[r2SCAN] La₂N₂Zn (I4/mmm): volume = 18.1 Å³/atom
[optB86b-vdW] AsBi₃Se₂Te₄ (Cm): volume = 31.2 Å³/atom
[LDA] orthorhombic tridymite (SiO2) (C2221): volume = 14.7 Å³/atom; vs expt.: volume = 15.08 Å³/atom (diffraction)
[PBEsol] Nb₃Pd (Pm3̄n): volume = 16.9 Å³/atom
[MACE-MPA-0 (machine-learned potential)] Ag₂S₂Se₂SiZn (Fmm2): volume = 23.3 Å³/atom
[PBEsol] N₂NbZr (Pmma): volume = 11.1 Å³/atom
[r2SCAN+SOC] HfPt₂Zn (P4/mmm): volume = 16.1 Å³/atom
[LDA] CsZnAlF6 (P312): volume = 16.0 Å³/atom
[HSE06] Nb₃Ta₈Zr (C2/m): volume = 18.4 Å³/atom
[r2SCAN] NbSi₄V₄ (I4/m): volume = 14.1 Å³/atom
[PBEsol] Sr2PtAl2Ga (P-6m2): volume = 25.0 Å³/atom
[PBEsol] TaWTiRu (F-43m): volume = 15.3 Å³/atom
[r2SCAN] Mg2CdO3 (P-3m1): volume = 10.5 Å³/atom
[r2SCAN] CuAlSiO4 (Imma): volume = 9.2 Å³/atom
[r2SCAN] AlAsB₂P₂ (I4̄m2), +3% biaxial strain in the (100) plane: volume = 15.9 Å³/atom
[MACE-MPA-0 (machine-learned potential)] RuAl (Pm): volume = 13.9 Å³/atom; vs expt.: RuAl (Pm-3m): volume = 13.39 Å³/atom (diffraction)
[r2SCAN] AgCdHfZr (P4mm): volume = 20.8 Å³/atom
[SevenNet-l3i5 (machine-learned potential)] AlCa₂NbO₆ (I4/m): volume = 11.5 Å³/atom
[optPBE-vdW] PbZrO3 (Imma): volume = 14.5 Å³/atom; vs expt.: PbZrO3 (Pbam): volume = 14.27 Å³/atom (100 K, diffraction)
[r2SCAN+D3(BJ)] HI₂Nd (P6₃/mmc): volume = 28.3 Å³/atom
[TM] Mg3HgO4 (C2/m): volume = 10.7 Å³/atom
[HSE06] KNbO3 (P4mm), -3% uniaxial strain along [001]: volume = 12.7 Å³/atom; vs expt.: unstrained KNbO3 (P4mm): volume = 12.98 Å³/atom (diffraction)
[PET-MAD-S 1.6 (machine-learned potential)] Ba2Li (I4/mcm): volume = 50.2 Å³/atom
[PET-MAD-S 1.6 (machine-learned potential)] HfMo₅ (P4/mmm): volume = 16.5 Å³/atom
[PBEsol] ordered ZnSe₀.₇₅Te₀.₂₅ (Cm): volume = 23.7 Å³/atom
[r2SCAN] ordered AgInSe₁.₅S₀.₅ (C2): volume = 27.1 Å³/atom
[PET-OMAD-S+D3(BJ) (machine-learned potential)] 3R-MoSe2 (R3m), -0.75% uniaxial strain along [11-20]: volume = 18.5 Å³/atom
[r2SCAN+D3(BJ)-ATM] Sc3Ti3W2Zn4 (I4/mmm): volume = 16.9 Å³/atom
[PBEsol] Al₅Bi₂PSb₂ (R3m), -0.8% biaxial strain in the (0001) plane: volume = 28.0 Å³/atom
[r2SCAN+D3(BJ)] BiGeSeTe₂ (C2): volume = 32.3 Å³/atom
[HSE06] CuO₄Sr₂Zn (P4/mmm): volume = 16.1 Å³/atom
[PBEsol] RhRuSn₄ (I422): volume = 19.3 Å³/atom